{"compound": "villiaumite (NaF)", "method": "revPBE", "static k value": 6.4, "expt.": "static permittivity 5.05 (tabulated)"}
{"compound": "chalcopyrite ZnGeP2", "space_group": "I-42d, no. 122", "method": "DFT-PBEsol", "static k value": 13.9, "expt.": "static permittivity 11.48 (chalcopyrite)"}
{"compound": "PbHfO3", "space_group": "Pbam, no. 55", "method": "revPBE+D3", "static k value": 92.9, "expt.": "static permittivity 90 (powder)"}
{"compound": "NbSbO4", "space_group": "Pna2_1, no. 33", "method": "DFT (LDA)", "static k value": 61.8}
{"compound": "rutile MnF2", "space_group": "P4_2/mnm, no. 136", "method": "DFT-PBEsol", "static k value": 9.3}
{"compound": "rock-salt CaS", "space_group": "Fm-3m, no. 225", "method": "HSEsol", "static k value": 10.4, "expt.": "static permittivity 9.3"}
{"compound": "zinc-blende BN", "method": "BLYP", "static k value": 7.0, "expt.": "static permittivity 7.1 (cubic, 300 K, IR reflectivity)"}
{"compound": "BeTe", "space_group": "F-43m", "method": "HSEsol", "static k value": 8.0}
{"compound": "cubic BaF2", "space_group": "Fm-3m, no. 225", "method": "r2SCAN+D3", "static k value": 7.5, "expt.": "static permittivity 7.33 (fluorite)"}
{"compound": "α-CsCl", "method": "RPBE", "static k value": 17.7, "expt.": "static permittivity 7.2"}
{"compound": "monazite-type SmPO4", "method": "DFT-PBE", "static k value": 12.4, "expt.": "static permittivity 11.1 (ceramic, at microwave frequency)"}
{"compound": "8H hexagonal perovskite LiBa4Ta3O12", "method": "r2SCAN+D4", "static k value": 35.6, "expt.": "LiBa4Ta3O12 (8H): static permittivity 28 (polycrystal, 298 K)"}